Calculated properties

According to r2SCAN+SOC, cubic Sc-Au-Zn compound ScAuZn2 (Fm-3m) has a V/N of 16.0 Å³/atom.
According to SOGGA11, orthorhombic vanadium boride V3B4 (Immm) (uniaxially strained by -2% along [100]) has a V/N of 8.8 Å³/atom. In the lab, unstrained V3B4 (Immm) shows a volume of 8.62 Å³/atom (295 K, diffraction).
According to PBEsol, hexagonal silver titanium tin carbide AgTi4SnC2 (P-6m2) has a V/N of 14.1 Å³/atom.
According to r2SCAN, trigonal beryllium cadmium zinc telluride Be2CdZn3Te6 (P3m1) has a V/N of 27.6 Å³/atom.
According to r2SCAN, tetragonal Rb2CaCl2I2 (I4/mmm) (P = 4.5 GPa) has a V/N of 32.3 Å³/atom.
At the HSE06 level, Ge2Sn2Si3C (Amm2) shows a V/N of 21.4 Å³/atom.
According to PBEsol, monoclinic FrAgCu2TeSe (Cm) (1/1 SL) has a V/N of 33.0 Å³/atom.
At the r2SCAN+rVV10 level, Mg2Pb3S5 (R-3m) (-2% uniaxial strain along [1-100]) shows a V/N of 22.5 Å³/atom.
According to HSE06, Ba2NiPt2 (P-3m1) has a V/N of 32.1 Å³/atom.
At the optPBE-vdW level, trigonal Cs6OS2 (P-3m1) shows a V/N of 37.5 Å³/atom.
At the LDA level, cubic hafnium zirconium oxide Hf3ZrO (Pm-3m) shows a V/N of 17.2 Å³/atom.
According to r2SCAN, ferroelectric LiNbO3 (biaxial ε∥ = -1%, (0001) plane) has a V/N of 10.4 Å³/atom. As measured, unstrained LiNbO3 (R3c) has a volume of 10.55 Å³/atom (diffraction).